First-principles data

rock salt sodium chloride (Fm$\bar{3}$m) by PET-OMAD-S (machine-learned potential) (remark: without LO-TO splitting) → highest-frequency Γ mode without LO–TO splitting 166 cm⁻¹ [measured: NaCl (Fm-3m): highest zone-centre phonon = 164 cm⁻¹ (film, far-infrared transmission)]
LiNa2CuSe2 (P-6m2) by PET-OMat-S (machine-learned potential) → volume per atom 20 A^3/atom
ordered Ge$_{0.75}$Si$_{0.25}$ (P$\bar{6}$m2) by HSE06 → calculated band gap 0.6 eV
ZrSi5C6 (P3m1) by GFN1-xTB (tight binding) → m$_h$* (harmonic average over directions) 1.250 m0
Sc$_2$Ge$_2$Se$_5$ (P$\bar{3}$m1) by rVV10 → electron band mass 0.24 m0
cubic cadmium telluride, (001) in-plane biaxial strain of -0.75% by PET-OMAD-S (machine-learned potential) → strain energy 0.494 meV atom⁻¹, average in-plane normal stress (+ tensile, − compressive) -0.302 GPa
KCoF$_3$ (potassium cobalt fluoride) (P4/mmm), at a pressure of 3 GPa by r2SCAN (remark: doubtful: the run may have ended in a false, metastable or unconverged electronic or spin state) → density of states within about 0.4 eV of the Fermi energy 0.685 states/eV per atom, largest single-site spin moment (m$_{max}$) 2.725 Bohr magnetons [measured: KCoF3 (P4/mmm) at ambient pressure: ordered moment = 3.33 μB (powder, for Co, neutron diffraction)]
Ba2BiSbO6 (R-3), -0.8% biaxial strain in the (10-10) plane by PBEsol (remark: without LO-TO splitting) → highest-frequency Γ mode without LO–TO splitting 661 cm⁻¹
CuNaH$_2$S$_2$ (C2) by PBEsol → static dielectric constant 7
PbSi$_4$CGe$_4$ (R3m) by GFN1-xTB (tight binding) → volume per atom 22 A^3/atom
Ru2Co2Cu3Al7 (P4mm) by PBE → unit cell dimension a 2.968 Å, lattice constant c 20.61 Å, volumetric mass density 6.401 g/cm³, mean nearest-neighbor separation 2.540 Å, distance from ruthenium to the closest atom in its first coordination shell 2.520 Å, longest Ru bond length in the first coordination shell 2.968 Å
Cd$_2$AsF (P$\bar{6}$m2) by AM05 → density of states within about 0.2 eV of the Fermi energy 0.107 states/eV per atom
MoW$_2$TaC$_4$ (Amm2) by PBEsol → calculated band gap 0.0 eV
AgCsF$_2$ (R$\bar{3}$m) by PBEsol+U → volume per atom 19 A^3/atom
rock salt lead sulfide, under uniaxial strain of +1.5% in the [001] direction by PBEsol (remark: without LO-TO splitting) → highest-frequency Γ mode without LO–TO splitting 77 cm⁻¹ [measured: unstrained PbS (Fm-3m): highest zone-centre phonon = 65 cm⁻¹ (at 300 K)]
hexagonal GaYO$_3$ (P6$_3$cm) by r2SCAN → volumetric mass density 5.583 g/cm³, mean nearest-neighbor separation 1.987 Å, unit cell dimension a 6.053 Å, lattice constant c 11.62 Å, ⟨d$_{NN}$⟩ (Y site, 7-fold coordination) 2.308 Å [measured: a = 6.065, c = 11.615 Å (high-temperature hexagonal, LuMnO3 type, quenched from 1950 C)]
NbTaSeSTe$_2$ (P3m1), at a pressure of 8 GPa by rev-vdW-DF2 → density of states within about 0.4 eV of the Fermi energy 0.826 states/eV per atom
NiSi (nickel monosilicide) (Pmmn) by r2SCAN → unit cell dimension a 2.991 Å, length of lattice vector b 3.251 Å, lattice constant c 4.663 Å, volumetric mass density 6.358 g/cm³, mean nearest-neighbor separation 2.330 Å, distance from silicon to the closest atom in its first coordination shell 2.330 Å [measured: a = 3.021 Å (synchrotron powder XRD, on the paper's own axes); NiSi (B31 (MnP type), Pnma): density = 5.86 g/cm³]
MgGe$_2$Sn$_3$O$_6$ (P4mm) by HSE06@PBE → calculated band gap 2.0 eV
YLaMnO$_4$ (I4mm) by PBE → volumetric mass density 6.278 g/cm³, mean nearest-neighbor separation 2.080 Å, unit cell dimension a 3.789 Å, lattice constant c 12.77 Å, ⟨d$_{NN}$⟩ (Mn site, 6-fold coordination) 2.049 Å
Ni$_2$CoFe (Cm), (001) in-plane biaxial strain of +2% by LDA → longest Fe bond length in the first coordination shell 2.510 Å, out-of-plane strain ε$_⊥$ for the (001) orientation -1.940 %
V$_6$SiAs (Pm$\bar{3}$) by r2SCAN → density of states within about 0.2 eV of the Fermi energy 0.961 states/eV per atom
ZnCdMgS$_3$ (P3m1) by PET-MAD-S 1.6 (machine-learned potential) → volume per atom 18 A^3/atom
ordered WSe$_{0.25}$S$_{1.75}$ (Cm), (100) in-plane biaxial strain of -3% by PBE+D3(BJ) → volume per atom 17 A^3/atom
Ti$_2$ZrHfSi$_4$ (Pmmm), at a pressure of 10 GPa by r2SCAN → density of states within about 0.2 eV of the Fermi energy 0.487 states/eV per atom
PtSmSi$_3$ (I4mm), (001)-plane biaxial strain: -1.5%, cell clamped out of plane by PBE → net magnetization 1.1 Bohr magnetons per atom
In$_3$P$_2$As (Imm2) by PBEsol+D3 → volume per atom 26 A^3/atom
NbSe$_2$Br$_2$ (C2/m), (001) in-plane biaxial strain of +2.4% by PBE+D3(BJ) → unit cell dimension a 6.761 Å, length of lattice vector b 11.96 Å, lattice constant c 6.943 Å, volumetric mass density 5.242 g/cm³, mean nearest-neighbor separation 2.558 Å, distance from bromine to the closest atom in its first coordination shell 2.776 Å [measured: NbSe2Br2 (C2/m): a = 6.662, b = 11.677, c = 7.083 Å (293 K, X-ray diffraction, on the paper's own axes)]
Tm3Ni6Sn5 (Immm) by PBE → unit cell dimension a 4.382 Å, length of lattice vector b 9.534 Å, lattice constant c 12.15 Å
ordered SnS$_{0.5}$Se$_{1.5}$ (P3m1) by LDA → heat of formation -0.4 eV per atom
GeNbAsO$_6$ (P312) by PW91 → calculated direct gap E$_g$,dir 0.932 eV
Se (selenium) (P3$_1$21), under uniaxial strain of -1% in the [11$\bar{2}$0] direction by PBE+D3(BJ) → volume per atom 24 A^3/atom [measured: unstrained Se (P3121): volume = 27.26 Å³/atom (diffraction)]